Computed values

In the lab, Al0.5Ga1.5O3 (alloy, monoclinic beta, C2/m) shows a band gap of 5.15 eV (film, XPS energy loss onset). PBEsol predicts that AlGa3O6 (space group R3) ((10-10)-plane biaxial strain: +1.6%, cell clamped out of plane) has a theoretical band gap of 2.95 eV.
CHGNet 0.3.0 (machine-learned potential) gives B-niobium pentoxide (under uniaxial strain of +1% in the [010] direction) an energy relative to the unstrained cell of 0.409 meV/atom and a uniaxial stress, positive in tension of 0.968 GPa.
PET-OMat-S (machine-learned potential) gives CdHg3SeTe3 (space group P4/mmm) a shear modulus (Hill average) of 18.65 GPa, a Young's modulus (Hill average) of 49.53 GPa, an elastic constant C11 of 79.24 GPa, an elastic constant C12 of 30.74 GPa, an elastic constant C13 of 31.38 GPa and an elastic constant C33 of 86.93 GPa.
PET-OMAD-S (machine-learned potential) gives KTaS3 (space group R3m) (remark: doubtful) a lowest optical phonon at the zone centre (negative if imaginary) of 59.72 cm⁻¹.
PET-OMAD-S (machine-learned potential) predicts that Sc3AlN4 (space group Pm-3m) has a volume of 10.6 Å³ per atom.
PBEsol predicts that InNaO (space group P4/mmm) has a density of states within about 0.2 eV of the Fermi level of 0.222 states/eV per atom and a mean Fermi velocity of 5.250 10⁵ m/s.
r2SCAN gives Na2LiOs2O6 (space group R-3) a density of states within about 0.4 eV of the Fermi level of 0.414 states/eV per atom, a spin polarisation near the Fermi level of 15.81 % and a largest spin moment on one atom of 0.382 μB.
PBE predicts that HfZr4O10 (space group I4/m) (+1% biaxial strain in the (100) plane) has a lowest optical phonon at the zone centre (negative if imaginary) of 81.68 cm⁻¹.
PBE predicts that KRu2S6 (space group Fd-3m) (at p = 8 GPa) has a volume of 19.2 Å³ per atom.
r2SCAN predicts that Ge2SnZrO6 (space group Fm-3m) has a theoretical smallest direct gap of 1.935 eV.
As measured, unstrained SiC (P3m1) has a volume of 10.33 Å³/atom (diffraction). Vashishta (force field) predicts that 21R-silicon carbide (space group R3m) (under uniaxial strain of +1.5% in the [0001] direction) has a volume of 10.4 Å³ per atom.
PBE predicts that BaCaCd4Sb4 (space group P2/m) (remark: without LO-TO splitting) has a top optical phonon of 146 cm⁻¹.
PET-OMat-S (machine-learned potential) predicts that an isolated sheet of Hf2TiSe6 (uniaxially strained by -1% along a shortest lattice vector) has an energy relative to the unstrained cell of 0.786 meV/atom and a uniaxial stress, positive in tension of -0.640 N/m.
GFN1-xTB (tight binding) predicts that NbW2MoS8 (space group P3m1) (remark: without LO-TO splitting) has a top optical phonon of 445 cm⁻¹.
Tersoff (force field) gives GeSi7 (space group R3) (+2.4% (0001) biaxial strain) a volume of 19.2 Å³ per atom.
PBE+D4 gives Al2TeSe (space group R3m) an elastic constant C13 of 11.43 GPa, an elastic constant C33 of 35.08 GPa, an elastic constant C44 of 9.47 GPa and a Poisson's ratio (Hill average) of 0.251.